| crystal | symmetry | system | method | remark | result | measured |
|---|---|---|---|---|---|---|
| cubic Ti$_6$AgAu | Pm-3, no. 200 | - | PBEsol | - | longitudinal speed of sound in a polycrystal 5.556 km/s; transverse speed of sound in a polycrystal 3.026 km/s; elastic Debye temperature 397.7 K | - |
| tetragonal Ba$_2$ScTaO$_6$ | P4/mmm, no. 123 | - | PBEsol | - | bulk modulus 160 GPa | - |
| CaAg2S2 | P-3m1 | - | LDA | - | volume 19.1 Å³ per atom | - |
| ceria (cerium(IV) oxide) | - | ε$_{biax}$ = -4.5% in the (110) plane, all other strains zero | r2SCAN | - | computed smallest direct gap 2.599 eV | unstrained CeO2 (fluorite, Fm-3m): smallest direct gap 3.37 eV (powder, diffuse reflectance) |
| orthorhombic CsLi$_2$P | Pmmn, no. 59 | - | PBEsol | - | formation energy -0.55 eV per atom | - |
| Mg2LaPt2 | I4/mmm | - | SCAN+rVV10 | - | density of states within about 0.2 eV of the Fermi level 0.419 states/eV per atom | - |
| cubic Mg$_2$SiSe$_4$ | Fd-3m, no. 227 | - | OFR2 | doubtful | hole mass (harmonic mean over directions) 0.237 m_e | - |
| TiRuRhGe | F-43m | on the lattice of MnRuRhGe | PBEsol | - | density of states within about 0.2 eV of the Fermi level 1.199 states/eV per atom; mean Fermi velocity 1.960 10⁵ m/s | - |